DFT-r2SCAN run on trigonal Ga5AlAs5Sb [P3m1, No. 156] (remark: doubtful: it includes the strain energy of another functional's geometry) finished: ΔE_f = -0.42 eV per atom
MACE-MPA-0 (machine-learned potential) run on tetragonal KNaGa2Te4 [I422, No. 97], uniaxially strained by -1% along [110] finished: energy difference ΔE with respect to the unstrained lattice = 0.235 meV/atom, uniaxial stress σ (positive in tension) = -0.237 GPa
DFT-PBE run on tetragonal SnSiGe2 [P-4m2, No. 115], uniaxially strained by +3.6% along [001] finished: average lateral strain = -0.902 %
DFT-HSE06 run on orthorhombic lead hafnate [Amm2, No. 38] finished: computed direct gap E_g,dir = 3.946 eV [experiment: PbHfO3 (perovskite, Pbam): band gap = 3.4 eV (optical measurement)]
PET-OMat-S (machine-learned potential) run on trigonal NaAu2Cu2P4 [P-3m1, No. 164] finished: C11 = 116.0 GPa, C12 = 91.85 GPa, C13 = 32.07 GPa, C33 = 76.94 GPa, C44 = -7.38 GPa
DFT-PBEsol run on Na2Zn2O3 [P21/c], -3.6% biaxial strain in the (100) plane, other dimensions held finished: hole conductivity effective mass (directional harmonic mean) = 0.701 m_e, energy difference ΔE with respect to the unstrained lattice = 22.01 meV/atom, mean in-plane normal stress in the tension-positive convention = -7.319 GPa
PET-OMAD-S (machine-learned potential) run on orthorhombic copper gallium diselenide [Pmn2_1, No. 31] finished: volume = 21.7 Å³/atom [experiment: CuGaSe2 (I-42d): volume = 21.76 Å³/atom (293 K, diffraction)]
rVV10 run on V3Al [Pm-3n] finished: mean density of states in a window of roughly ±0.2 eV centred on E_F = 1.958 states/eV per atom